Simulation summary

Task: estimate the GGA-PBE result for a 2D sheet of GePbSe$_4$Sn$_2$ (remark: doubtful).
Answer: electron affinity (EA) 3.22 eV

Task: estimate the GGA-PBEsol result for a (10-10)-oriented wurtzite AlP surface (film thickness 16.7 Å).
Answer: electron affinity (EA) 3.97 eV

Task: estimate the GGA-PBEsol result for a (100)-oriented Al$_2$LaO$_6$Sc surface (space group Imm2, orthorhombic) (film thickness 5.3 Å) (remark: doubtful: the cells may differ in a second way, such as a distortion that only some of them made, so their differences needn't come from the stated change).
Answer: electron affinity (EA) 1.84 eV

Q: What does GGA-PBEsol give for the (010) surface of CaC2-II (space group C2/c) (4.1 Å film)?
A: The electron affinity (EA) is 2.57 eV.

Task: estimate the GGA-PBE result for the (10-10) surface of wurtzite GaN (space group P63mc) (11.0 Å film).
Answer: electron affinity (EA) 4.00 eV
Experimentally, the (10-10) surface of GaN (P63mc) has an electron affinity of 4.06 eV ((10-10) face, scanning tunnelling spectroscopy in vacuum).

Q: What does GGA-PBE give for a (11-20) film of InN (about 7 Å thick, with Al for the outermost In)?
A: The electron affinity (EA) is 4.42 eV.

Task: estimate the GGA-PBEsol result for the (11-20) surface of Hf2PtNiGe2 (space group R3m) (4.2 Å film).
Answer: electron affinity (EA) 3.90 eV

Q: What does revPBE give for a (100) thin film of AsIn$_3$PSb (~9 Å thick ({100} of the parent tetragonal lattice))?
A: The electron affinity (EA) is 3.99 eV.

Task: estimate the LDA result for the (11-20) surface of MgSiN2 (space group P3m1) (4.7 Å film).
Answer: electron affinity (EA) 4.02 eV

Task: estimate the PBEsol+U result for a (001) thin film of PbS (thickness of about 15 Å, with substitution of the outermost Pb by Sn).
Answer: electron affinity (EA) 4.04 eV

Q: What does r²SCAN give for the (110) surface of MgTe (space group F-43m) (4.6 Å film)?
A: The electron affinity (EA) is 2.75 eV.

Q: What does r2SCAN+D4 give for a (010)-oriented AlAsAuBr surface (space group Cc, monoclinic) (film thickness 18.2 Å)?
A: The electron affinity (EA) is 3.42 eV.

Task: estimate the vdW-DF-cx result for a 2D sheet of Br$_2$Pb.
Answer: electron affinity (EA) 3.91 eV

Q: What does GGA-PBE give for a (100)-oriented surface of neighborite (F$_3$MgNa) (film thickness 5.5 Å)?
A: The electron affinity (EA) is 1.57 eV.

Task: estimate the HSE06 result for a sheet of GeSb2SeTe3 (space group R3m) (1 layer) (remark: doubtful).
Answer: electron affinity (EA) 4.81 eV

Q: What does GGA-PBE give for a (010)-oriented Ca$_2$O$_4$Pb surface (space group Pbam, orthorhombic) (film thickness 14.9 Å)?
A: The electron affinity (EA) is 3.58 eV.

Task: estimate the GGA-PBE result for a 2D sheet of GaTe.
Answer: electron affinity (EA) 3.62 eV

Task: estimate the HSE06@PBE result for a 2D sheet of As$_2$SSe$_2$ (space group Cm, monoclinic) (1-layer-thick film) (remark: doubtful).
Answer: electron affinity (EA) 4.00 eV

Q: What does rev-vdW-DF2 give for a 2D sheet of ordered GeTe$_{0.5}$Se$_{0.5}$ (space group Pmc2$_1$, orthorhombic) (1-layer-thick film)?
A: The electron affinity (EA) is 3.69 eV.

Task: estimate the GGA-PBE result for a 2D sheet of Hf$_3$S$_5$Se (space group P31m, trigonal) (2-layer stack) (remark: doubtful).
Answer: electron affinity (EA) 5.20 eV

Q: What does GGA-PBE give for silicon substituting for bismuth in a sheet of BiITe (with 25% silicon and +0.75% equibiaxial strain in the sheet plane) (remark: doubtful)?
A: The electron affinity (EA) is 5.00 eV.

Q: What does GGA-PBE give for a (010)-oriented InN$_3$Sc$_2$ surface (space group Immm, orthorhombic) (film thickness 6.8 Å)?
A: The electron affinity (EA) is 2.66 eV.

Task: estimate the rVV10 result for a (110)-oriented PbSe$_5$Sn$_4$ surface (space group I4/mmm, tetragonal) (film thickness 12.0 Å).
Answer: electron affinity (EA) 3.72 eV

Q: What does GGA-PBEsol give for a (010)-oriented O$_5$Ta$_2$ surface (space group Cmmm, orthorhombic) (film thickness 13.0 Å)?
A: The electron affinity (EA) is 4.78 eV.
As measured, O5Ta2 (phase not stated) has an electron affinity of 3.2 eV.

Q: What does LDA give for the (100) surface of GaAl2P2N (space group Imm2) (7.2 Å film)?
A: The electron affinity (EA) is 4.81 eV.

Q: What does GGA-PBE give for a (001)-oriented CaMgSi surface (space group Pnma, orthorhombic) (film thickness 12.4 Å)?
A: The electron affinity (EA) is 2.52 eV.

Q: What does HSE06@PBE give for a (11-20)-oriented AgF$_2$H surface (space group R-3m, rhombohedral) (film thickness 5.5 Å)?
A: The electron affinity (EA) is 3.47 eV.

Task: estimate the GGA-PBEsol result for a (100)-oriented ordered Zr$_{0.5}$Ti$_{0.5}$O$_2$ surface (space group Pmn2$_1$, orthorhombic) (film thickness 3.9 Å).
Answer: electron affinity (EA) 3.37 eV

Q: What does HSE06 give for a sheet of Mo2SeSTe2 (remark: doubtful)?
A: The electron affinity (EA) is 4.29 eV.

Q: What does HSE06@PBE give for the (0001) surface of beta-Si3N4 (space group P63/m) (4.4 Å film)?
A: The electron affinity (EA) is 4.03 eV.
As measured, Si3N4 (amorphous) has an electron affinity of 2 eV.

Task: estimate the LDA result for a sheet of Mo3SSe4Te (space group Cm) (2 layers) (remark: doubtful).
Answer: electron affinity (EA) 4.67 eV

Q: What does HSE06@PBE give for a (010)-oriented MgPbS$_2$ surface (space group Pmmn, orthorhombic) (film thickness 17.1 Å)?
A: The electron affinity (EA) is 2.89 eV.